According to LDA, a freestanding sheet of α-SnO in P4/nmm, tetragonal (thickness 1 layer) has an electron affinity of 2.8 eV. Experimentally, SnO (P4/nmm) has an electron affinity of 3.8 eV (printed film about 4 nm thick, UPS). According to PBE+D3(BJ), a freestanding sheet of monoclinic As2 S3 in P2_1/c, monoclinic (thickness 1 layer) has an electron affinity of 3.8 eV. According to HSE06@PBE, chalcopyrite AgGaS2(110) in I-42d, tetragonal (10.0-Å-thick slab) has an electron affinity of 4.0 eV. According to HSE06@PBE, α-Ga2O3(0001) in R-3c, rhombohedral (9.0-Å-thick slab) has an electron affinity of 3.6 eV. Experiment gives Ga2O3 (β) an electron affinity of 4 eV (bulk). According to PBE, trigonal As1 Ga1 In1 N1(11-20) in P3m1, trigonal (3.7-Å-thick slab) has an electron affinity of 3.8 eV. According to r2SCAN, the (10-10) surface plane of rhombohedral MgZnO2 (magnesium zinc oxide) in R-3m, rhombohedral (4.3-Å-thick slab) has an electron affinity of 3.0 eV. At the HSE06@PBE level, monoclinic Li2ZrO3(010) (4.5-Å-thick slab) shows an electron affinity of 2.2 eV. According to LAK, a freestanding sheet of monoclinic Bi1 Sb3 Te6 in Pm, monoclinic (2L) has an electron affinity of 4.1 eV. According to PBEsol, the (001) surface plane of altaite (PbTe) (9.7-Å-thick slab) has an electron affinity of 3.8 eV. When PbTe (Fm-3m) is measured, the electron affinity is 4.6 eV (photoemission). According to PBE0@PBE, tetragonal rutile SnO2(001) (6.4-Å-thick slab) has an electron affinity of 5.5 eV. When SnO2 (P42/mnm) is measured, the electron affinity is 4.9 eV. At the HSE03 level, the (111) surface of Cu2O in Pn-3m (9.8 Å film) shows an electron affinity of 3.9 eV. Experiment gives Cu2O (cuprite, Pn-3m) an electron affinity of 3.1 eV (300 K, approximate). According to HSEsol, a freestanding sheet of S1 Se2 Te1 Zr2 has an electron affinity of 4.9 eV. According to r2SCAN+D3(BJ), a freestanding sheet of hexagonal Ga2 Se1 Te1 in P6_3mc, hexagonal (thickness 1 layer) (remark: doubtful) has an electron affinity of 3.6 eV. At the HSE06 level, a sheet of SnSb2Te4 in R-3m (2 layers) shows an electron affinity of 4.2 eV. At the PBEsol level, rhombohedral Hg2 Se1 Te1(11-20) in R3m, rhombohedral (6.7-Å-thick slab) shows an electron affinity of 4.4 eV. At the PBE+D3 level, the (010) surface of Cd4S3Se in Cm (4.2 Å film) shows an electron affinity of 3.5 eV. At the PBEsol level, rhombohedral Al1 B1 N2(11-20) in R3m, rhombohedral (11.4-Å-thick slab) (remark: doubtful: the cells may differ in a second way, such as a distortion that only some of them made, so their differences needn't come from the stated change) shows an electron affinity of 2.5 eV. According to LDA, a freestanding sheet of orthorhombic Sn3ZnO4 (tin zinc oxide) in Pmm2, orthorhombic (thickness 1 layer) (remark: doubtful: it relaxed to a cell whose proportions differ from the given one's by over 8%) has an electron affinity of 2.3 eV. At the r2SCAN+rVV10 level, a freestanding sheet of monoclinic TiSnSe4 (titanium tin selenide) in P2_1/m, monoclinic (thickness 1 layer) shows an electron affinity of 5.4 eV. According to B3LYP, tetragonal Br1 Cl4 Cs2 I1 Ti1(100) in I4mm, tetragonal (7.4-Å-thick slab) has an electron affinity of 4.1 eV. At the r2SCAN level, a S-on-N substitution (S_N) in a sheet of B1 N1 (substituted fraction x = 1/16) (remark: doubtful) shows an electron affinity of 2.1 eV. According to PBE, a freestanding sheet of Ge2 Se1 Te1 has an electron affinity of 3.4 eV. According to HSE06@PBE, the (010) surface plane of orthorhombic Nb2O5 (niobium oxide) in Pmmn, orthorhombic (19.3-Å-thick slab) has an electron affinity of 3.8 eV. Measurements on Nb2O5 (phase not stated) find an electron affinity of 4.33 eV. At the MS2 level, cubic SnTe(110) (9.1-Å-thick slab) shows an electron affinity of 4.0 eV. Experiment gives SnTe (Fm-3m) an electron affinity of 4.2 eV (8e+20 carriers per cm³, from Al-Al2O3-SnTe junction, tunnelling).